DFT results

* SiSn [P-3m1]: PET-MAD-S 1.6 (machine-learned potential) Voigt–Reuss–Hill shear modulus 25.77 GPa, VRH Young's modulus 66.82 GPa, C11 81.85 GPa, C12 35.29 GPa, C13 35.67 GPa, C33 122.5 GPa
* YSc2InN4 [I-4m2]: PET-OMat-S (machine-learned potential) Voigt–Reuss–Hill shear modulus 112.4 GPa, VRH Young's modulus 275.3 GPa, C11 293.8 GPa, C12 96.64 GPa, C13 105.1 GPa, C33 299.9 GPa
* LiAg2Cl6 [P321]: SevenNet-0 (machine-learned potential) Voigt–Reuss–Hill shear modulus 4.06 GPa, VRH Young's modulus 11.42 GPa, C11 26.06 GPa, C12 21.17 GPa, C13 14.94 GPa, C33 31.35 GPa
* Janus SnSSe [P3m1]: PBE+D3(BJ) Voigt–Reuss–Hill shear modulus 21.27 GPa, VRH Young's modulus 53.11 GPa, C11 113.2 GPa, C12 30.82 GPa, C13 15.53 GPa
* SnSiO4 [C2221]: r²SCAN Voigt–Reuss–Hill shear modulus 16.74 GPa, VRH Young's modulus 34.00 GPa, polycrystalline Poisson's ratio ν (Hill average) 0.016, isotropic aggregate V_P 3.065 km/s, transverse elastic wave velocity in the polycrystal 2.150 km/s, Debye temperature from elastic wave velocities 275.1 K
* zinc-blende indium(III) antimonide [F-43m]: PET-MAD-S 1.6 (machine-learned potential) Voigt–Reuss–Hill shear modulus 21.20 GPa, VRH Young's modulus 54.86 GPa, C11 62.41 GPa, C12 35.30 GPa, C44 28.62 GPa, polycrystalline Poisson's ratio ν (Hill average) 0.294 [lab value: shear modulus 22.1 GPa (isotropic average of measured elastic constants), Young's modulus 61.9 GPa (zincblende, isotropic polycrystal average), C11 67.2 GPa (single crystal, 298 K, adiabatic), C12 36.7 GPa (zincblende, 298 K), C44 30.2 GPa (single crystal, 300 K), Poisson's ratio 0.27 (sphalerite)]
* RuCo2NiSi8 [R3m]: MACE-MPA-0 (machine-learned potential) Voigt–Reuss–Hill shear modulus 40.70 GPa, VRH Young's modulus 113.2 GPa, C11 230.4 GPa, C12 138.2 GPa, C13 138.5 GPa, C33 261.0 GPa
* CsNbSe3 [Pm-3m]: SevenNet-0 (machine-learned potential) Voigt–Reuss–Hill shear modulus 22.12 GPa, VRH Young's modulus 58.77 GPa, C11 97.98 GPa, C12 36.59 GPa, C44 17.73 GPa, polycrystalline Poisson's ratio ν (Hill average) 0.328